When monoclinic Sc2MoAl2Ga (C2/m) is calculated with r²SCAN, the DOS near EF (about ±0.2 eV) is 0.705 states/eV per atom.

Experimentally, AgAlO2 (P63/mmc) has a volume of 11.09 Å³/atom (diffraction). We ran r²SCAN+D3(BJ) on hexagonal AgAlO2 (silver aluminum oxide) (P63/mmc) and found that its V/N is 11 A^3/atom.